At the r²SCAN level, AlLa4Pd3 (space group Pmm2) shows a volume of 26.6 Å³ per atom. At the r²SCAN level, GdO2SY (space group P3m1) shows a volume of 16.8 Å³ per atom. According to r²SCAN, vanadium diphosphide (VP2) (space group I4/mcm) has a volume of 13.8 Å³ per atom. According to r²SCAN, Zr6CuAl (space group I4/mmm) has a volume of 21.0 Å³ per atom. At the r²SCAN level, PdRhScSn (space group F-43m) shows a volume of 16.9 Å³ per atom. According to r²SCAN, Ac3BrO4 (space group Cmcm) has a volume of 23.2 Å³ per atom. According to r²SCAN, CrN4NaPu2 (space group Cmcm) has a volume of 15.3 Å³ per atom. At the r2SCAN+rVV10 level, Cs2CuCmCl6 (space group Fm-3m) shows a volume of 28.3 Å³ per atom. At the r2SCAN+rVV10 level, C6H17Cl2N3O5Pt (space group P-1) shows a volume of 9.5 Å³ per atom. In the lab, it shows a volume of 9.90 Å³/atom (100 K, diffraction). According to r²SCAN, Ca2Cu3Ge5 (space group Ibam) has a volume of 17.9 Å³ per atom. According to r²SCAN, Fe6V5Zn (space group Immm) has a volume of 12.7 Å³ per atom. At the r2SCAN+rVV10 level, AgAs2In3S2 (space group P-4m2) shows a volume of 26.1 Å³ per atom. At the r²SCAN level, Mg4Pd2GaAl (space group P-6m2) shows a volume of 18.0 Å³ per atom. At the r²SCAN level, Ge6V6Y (space group P6/mmm) shows a volume of 15.3 Å³ per atom. According to r²SCAN, Tl2Zn(SO4)2·6H2O (space group P21/c) has a volume of 10.9 Å³ per atom. At the r²SCAN level, Sc3Pd4Al2 (space group P-3m1) shows a volume of 16.7 Å³ per atom. At the r²SCAN level, GaMg14Zn (space group P-6m2) shows a volume of 21.3 Å³ per atom. According to r2SCAN+rVV10, Ga2RaTe4 (space group I422) has a volume of 36.3 Å³ per atom. According to r²SCAN, Au2CaGa2Mg2 (space group R-3m) has a volume of 20.6 Å³ per atom. According to r²SCAN, FePt6Zn5 (space group Immm) has a volume of 14.2 Å³ per atom. At the r2SCAN+rVV10 level, C12H6N4 (space group P2_1/c) shows a volume of 10.5 Å³ per atom. Experiment gives it a volume of 11.00 Å³/atom (120 K, diffraction). At the r²SCAN level, L12 CoNi3 (space group Pm-3m) shows a volume of 10.7 Å³ per atom. At the r²SCAN level, In2Ni9Sm (space group P4/mbm) shows a volume of 13.5 Å³ per atom. According to r2SCAN+rVV10, ZnF2·2H2O (space group C2/m) has a volume of 8.1 Å³ per atom. According to r²SCAN, La3Ni4Al4 (space group I-43m) has a volume of 19.2 Å³ per atom. According to r2SCAN+rVV10, La6RhSb2 (space group P-62m) has a volume of 30.9 Å³ per atom. At the r2SCAN+rVV10 level, Ba8HP5 (space group I-4) shows a volume of 32.5 Å³ per atom. At the r²SCAN level, Nb6ZnSn (space group Cmmm) shows a volume of 17.9 Å³ per atom. At the r²SCAN level, hexagonal InSc3 (space group P6_3/mmc) shows a volume of 23.1 Å³ per atom. As measured, it has a volume of 23.13 Å³/atom (diffraction). According to r²SCAN, Pd2Sc2Zn3 (space group C2/m) has a volume of 16.8 Å³ per atom. At the r2SCAN+U level, CuO6PdRh2 (space group Cmmm) shows a volume of 11.0 Å³ per atom. At the r2SCAN+rVV10 level, Br6InK2Tl (space group R3) shows a volume of 35.7 Å³ per atom.